First-principles data

| formula | space group | case | lab value | theory | remark | result |
|---|---|---|---|---|---|---|
| ordered Mg0.5Cd0.5I1.25Cl0.75 | - | two-dimensional structure, under an in-plane biaxial strain of +1% | - | HSE06 | - | calculated band gap 3.27 eV |
| NiSr2TeO6 | I4/m | +0.5% axial strain in the [001] direction | unstrained NiSr2TeO6 (monoclinic distorted perovskite, C2/m): density 6.15 g/cm³ (X-ray density, X-ray diffraction) | r²SCAN | not the ground state | lattice constant a 5.541 Å; lattice constant c 8.073 Å; density 6.131 g/cm³; mean distance to the nearest neighbour 2.071 Å; shortest distance from Sr to its first shell of neighbours 2.592 Å; longest distance from Sr to its first shell of neighbours 2.772 Å |
| ordered ZnSnP1.5As0.5 | C2 | - | - | GLLB-SC | - | hole mass (harmonic mean over directions) 0.187 m_e |
| ordered MgGa0.5Al1.5O4 | Cm | -0.75% axial strain in the [010] direction | - | PBEsol | - | lattice constant a 16.89 Å; lattice constant b 3.090 Å; lattice constant c 5.418 Å; density 3.865 g/cm³; mean distance to the nearest neighbour 1.904 Å; shortest distance from Al to its first shell of neighbours 1.757 Å |
| TiHf2S5Se | - | two-dimensional structure, with the lattice vectors of Hf2ZrS5Se | - | PBE | - | electron affinity 5.54 eV |
| AgAuO2 | P-3m1 | - | - | PBEsol+D3 | - | density of states within about 0.2 eV of the Fermi level 0.593 states/eV per atom; mean Fermi velocity 2.693 10⁵ m/s |
| VNb2HfO8 | Cmmm | +0.8% axial strain in the [001] direction | - | PBEsol | - | lattice constant a 6.644 Å; lattice constant b 6.737 Å; lattice constant c 6.125 Å; density 6.581 g/cm³; mean distance to the nearest neighbour 2.007 Å; shortest distance from O to its first shell of neighbours 1.986 Å |
| ordered CuIn0.5Ga0.5O2 | Imm2 | - | - | SevenNet-0 (machine-learned potential) | - | bulk modulus 138 GPa |
| ZrAlPbLaO6 | F-43m | - | - | r²SCAN | - | hole mass (harmonic mean over directions) 0.879 m_e |
| PbSiGe2 | P3m1 | - | - | PBE | - | lowest optical phonon at the zone centre (negative if imaginary) 28.96 cm⁻¹ |
| ordered Ga0.5In0.5N | R-3m | - | Ga0.5In0.5N (alloy, wurtzite, P63mc): band gap 1.75 eV (film, 295 K, optical absorption) | GW (G₀W₀@PBEsol) | - | calculated band gap 1.19 eV |
| AlInCd2O5 | P6_3/mmc | with the lattice vectors of Zn2InAlO5 | - | PBEsol | - | calculated smallest direct gap 0.805 eV |
| yttrium tantalate (YTaO4) | P-4m2 | at 10 gigapascals | YTaO4 (P2/c) at ambient pressure: volume 12.25 Å³/atom (diffraction) | LDA | - | volume 10.5 Å³ per atom |
| Cd | Im-3m | - | - | PBEsol | - | density of states within about 0.2 eV of the Fermi level 0.402 states/eV per atom |
| W3TaS4Se4 | P3m1 | - | - | PBEsol | doubtful | density of states within about 0.4 eV of the Fermi level 0.192 states/eV per atom |
| TaNbAsBi | Imm2 | - | - | PET-OMAD-S (machine-learned potential) | - | lowest optical phonon at the zone centre (negative if imaginary) 96.15 cm⁻¹ |
| wurtzite InP | P63mc | - | InP (F-43m): highest zone-centre phonon 304 cm⁻¹ (at room temperature, by Raman scattering, on a single crystal) | GFN1-xTB (tight binding) | without LO-TO splitting | top optical phonon 336 cm⁻¹ |
| neighborite (sodium magnesium fluoride) | - | ε = +4.5% along [100], all other strain components zero | - | PBEsol | doubtful | hole mass (harmonic mean over directions) 8.476 m_e |
| Ni2PtCo2 | R-3m | -0.8% (0001) biaxial strain | - | PBEsol | - | density of states within about 0.2 eV of the Fermi level 1.200 states/eV per atom; spin polarisation near the Fermi level -73.09 %; largest spin moment on one atom 1.765 μB; mean in-plane stress, positive in tension -4.394 GPa |
| zinc-blende GaAs | F-43m | +6.75% shear strain between [110] and [001] | unstrained GaAs (ZnS type, F-43m): band gap 1.35 eV (298 K) | GW (G₀W₀@PBE) | - | calculated smallest direct gap 0.304 eV |
| InS | C2/m | - | InS (β, orthorhombic, Pnnm): band gap 2.07 eV (indirect) | HSE06 | - | calculated band gap 1.40 eV |
| CsF | P63/mmc | - | CsF (Fm-3m): Poisson's ratio 0.318 (Voigt-Reuss-Hill average of Haussühl's measured elastic constants); CsF (NaCl structure, Fm-3m): shear modulus 9.61 GPa (polycrystal, 298 K, Voigt-Reuss-Hill average of single-crystal constants, from single-crystal elastic constants), Young's modulus 25.41 GPa (polycrystal, 298 K, Voigt-Reuss-Hill average of single-crystal constants, from single-crystal elastic constants) | PBEsol | - | shear modulus (Hill average) 4.69 GPa; Young's modulus (Hill average) 13.06 GPa; energy relative to the rocksalt structure 28.52 meV/atom; Poisson's ratio (Hill average) 0.393 |
| CdP2SnS6 | - | two-dimensional structure | - | PBE | - | ionization potential 5.59 eV |
| high quartz (silicon dioxide) | - | - | SiO2 (quartz, P3121): band gap 9.0 eV (approximate) | r²SCAN | - | calculated band gap 6.29 eV |
| Sn3SeO6 | P-1 | - | - | rev-vdW-DF2 | - | longest distance from Sn to its first shell of neighbours 2.781 Å |
| mercuric telluride (HgTe) | P6_3mc | - | HgTe (zincblende, F-43m): band gap 0.0 eV (298 K, zero-gap, direct) | HSEsol | - | calculated band gap 0.00 eV |
| AsNbS4 | P-6m2 | - | - | PBE | - | density of states within about 0.2 eV of the Fermi level 0.670 states/eV per atom |
| yttrium niobate (YNbO4) | P2/c | +1.5% equibiaxial strain in (010), other strain components zero | YNbO4 (C2/c): optical gap 4.4 eV (at an unstated temperature, from Tauc plots of transmittance, on a single crystal) | HSE06@PBE | - | calculated band gap 5.34 eV |
| MoSi2-type Au2Al | I4/mmm | - | - | PBEsol | - | volume 16.1 Å³ per atom |
| silver chromium disulfide (AgCrS2) | R3m | (10-10)-layered antiferromagnetic order | - | PBEsol | - | density 5.445 g/cm³; mean distance to the nearest neighbour 2.367 Å |
| BeHgCdTe3 | P3m1 | ε = +1.5% along [1-100], all other strain components zero | - | MACE-MPA-0 (machine-learned potential) | - | energy relative to the unstrained cell 1.328 meV/atom; uniaxial stress, positive in tension 0.873 GPa |
| InYN2 | C2/m | - | - | HSE06@PBE | - | calculated band gap 1.45 eV |